According to DFT-PBEsol, InGaAl2Se6 (R3) (+3.38% shear strain between [0001] and [1-100]) (remark: doubtful: the gap is so narrow that the bands may be inverted) has a m$_e$* of 0.05 m₀. According to DFT-PBE, InBPSb (P3m1, trigonal) has an average volume per atom of 21 Å^3/atom. According to DFT-PBEsol, Pb$_2$MoWO$_8$ (lead molybdenum tungsten oxide) (I$\bar{4}$, tetragonal) has a length of lattice vector a of 5.447 Å, a lattice parameter c of 11.94 Å, a theoretical density of 7.710 g/cm^3, a ⟨d$_{NN}$⟩ of 1.923 Å, a minimum first-shell distance around Pb of 2.581 Å and a maximum distance from Pb to its first-shell neighbors of 2.623 Å. Experiment gives PbMo0.5W0.5O4 (alloy, tungstenian wulfenite (chillagite), I41/a) a density of 7.5 g/cm³ (single crystal, natural mineral, specific gravity, W:Mo about 1:1). At the SevenNet-l3i5 (machine-learned potential) level, HfSiCSn (P3m1, trigonal) shows a formation energy of 0.5 eV/atom. According to DFT-PBEsol, Rh$_2$NiCu$_2$Al$_5$ intermetallic (C2/m, monoclinic) (uniaxial strain ∥ [010]: +0.8%) has a maximum distance from Rh to its first-shell neighbors of 3.018 Å and an average lateral strain of -0.201 %. At the DFT-PBE level, Na$_2$LaBiSb (sodium lanthanum bismuth antimonide) (P4/nmm, tetragonal) (remark: doubtful) shows an average DOS within approximately ±0.2 eV of the Fermi level of 0.172 states/eV per atom. According to DFT-PBEsol, hexagonal lanthanum oxide (under biaxial strain of -2.4% in the (0001) plane) has a strain energy E$_s$ of 14.71 meV atom⁻¹ and a mean in-plane stress σ$_∥$ (positive = tensile) of -6.188 GPa. At the PET-OMat-S (machine-learned potential) level, Mn4Al11 (P-1) (+2.4% biaxial strain in the (100) plane) shows an average volume per atom of 14 Å^3/atom. Experimentally, unstrained Mn4Al11 (P-1) has a volume of 14.45 Å³/atom (diffraction). At the HSEsol level, NaCdP (sodium cadmium phosphide) (P6$_3$mc, hexagonal) shows a theoretical minimum direct energy gap of 0.769 eV. At the DFT-PBEsol level, WCoSi (Amm2) shows an average DOS within approximately ±0.4 eV of the Fermi level of 0.601 states/eV per atom. At the optB88-vdW level, Al$_2$GeSiO$_7$ (Cm, monoclinic) (remark: doubtful) shows a hole conductivity effective mass (directional harmonic mean) of 1.960 m₀. At the PET-OMat-S (machine-learned potential) level, AlBN$_2$ (R3m, rhombohedral) (under biaxial strain of +1% in the (0001) plane) shows a strain energy E$_s$ of 2.714 meV atom⁻¹ and a mean in-plane stress σ$_∥$ (positive = tensile) of 5.202 GPa. At the WC level, PdNiSi (palladium nickel silicide) (F$\bar{4}$3m, cubic) shows an average DOS within approximately ±0.2 eV of the Fermi level of 0.577 states/eV per atom and a ⟨v$_F$⟩ of 6.972 10⁵ m/s. According to DFT-PBEsol, a two-dimensional structure of lanthanum tritelluride (remark: doubtful) has an average DOS within approximately ±0.2 eV of the Fermi level of 0.240 states/eV per atom. According to DFT-r2SCAN, LiNi$_3$Cu$_3$Sn intermetallic (Amm2, orthorhombic) (under biaxial strain of -2.4% in the (100) plane) has an average DOS within approximately ±0.2 eV of the Fermi level of 0.446 states/eV per atom, a strain energy E$_s$ of 13.35 meV atom⁻¹ and a mean in-plane stress σ$_∥$ (positive = tensile) of -7.641 GPa. At the PET-OMat-S (machine-learned potential) level, Ag3CuCo2Sn2 (Amm2) shows a formation energy of 0.2 eV/atom. According to DFT-PBE, PtNiSi$_2$ (platinum nickel silicide) (Pmc2$_1$, orthorhombic) (uniaxial strain ∥ [010]: -1%) has a length of lattice vector a of 3.495 Å, a unit-cell edge length b of 5.796 Å, a lattice parameter c of 5.416 Å, a theoretical density of 9.382 g/cm^3, a ⟨d$_{NN}$⟩ of 2.334 Å and a minimum first-shell distance around Pt of 2.396 Å. At the r2SCANh level, rhombohedral barium titanate shows a theoretical minimum direct energy gap of 4.189 eV. Measurements on BaTiO3 (tetragonal, P4mm) find a smallest direct gap of 3.05 eV (single crystal, 298 K, from k^2 extrapolation, optical absorption edge). According to DFT-PBEsol, pyrargyrite (silver thioantimonite) (under biaxial strain of -0.8% in the (0001) plane) has a m$_e$* of 0.42 m₀. At the PET-OMat-S (machine-learned potential) level, Re$_3$B (rhenium boride) (Cmcm, orthorhombic) shows an average volume per atom of 13 Å^3/atom. In the lab, it shows a volume of 12.21 Å³/atom (diffraction). At the PET-OMAD-S (machine-learned potential) level, ZrTiSi$_2$ (zirconium titanium silicide) (Pmmm, orthorhombic) shows a formation energy of -0.6 eV/atom. At the vdW-DF2 level, Mg$_2$SSe (P$\bar{4}$m2, tetragonal) shows an average volume per atom of 26 Å^3/atom. At the optB88-vdW level, Au2Ga2SSe3 (P3m1) shows an average DOS within approximately ±0.2 eV of the Fermi level of 0.573 states/eV per atom. At the DFT-PBEsol level, RbLi4La intermetallic (P6/mmm, No. 191) (remark: doubtful) shows a lowest zone-center optical phonon frequency (negative if imaginary) of -49.68 cm-1. According to DFT-PBE, FeCoB (iron cobalt boride) (Amm2, orthorhombic) (uniaxial strain ∥ [100]: -3%) has a theoretical bandgap of 0.0 eV. According to PBE+D3(BJ), LiH$_2$N (Pccn, orthorhombic) has a lowest zone-center optical phonon frequency (negative if imaginary) of 105.5 cm-1, an ε$_∞$ (isotropic average) of 2.978 and a directionally averaged long-wavelength refractive index of 1.726. At the PET-OMat-S (machine-learned potential) level, MnCoSb4 (P2/m) shows a formation energy of -0.1 eV/atom. At the DFT (LDA) level, B$_2$NP (P$\bar{6}$m2, hexagonal) shows an average volume per atom of 12 Å^3/atom. According to PBE+U, Mn$_3$CrGeO$_7$ (P6$_3$, hexagonal) has a largest atomic spin magnetic moment of 4.500 Bohr magnetons. At the rev-vdW-DF2 level, PtCo$_2$Si$_6$ (platinum cobalt silicide) (P$\bar{3}$m1, trigonal) shows a formation energy of -0.4 eV/atom. According to SevenNet-0 (machine-learned potential), Hf$_3$C$_2$ (hafnium carbide) (P6$_3$/mmc, hexagonal) (pressure: 8 GPa) has an average volume per atom of 15 Å^3/atom. At the PET-OMat-S (machine-learned potential) level, Al3InN4 (P-43m) (on the lattice of InGa3N4) (remark: without LO-TO splitting) shows a highest Γ-point phonon frequency of 622 cm-1.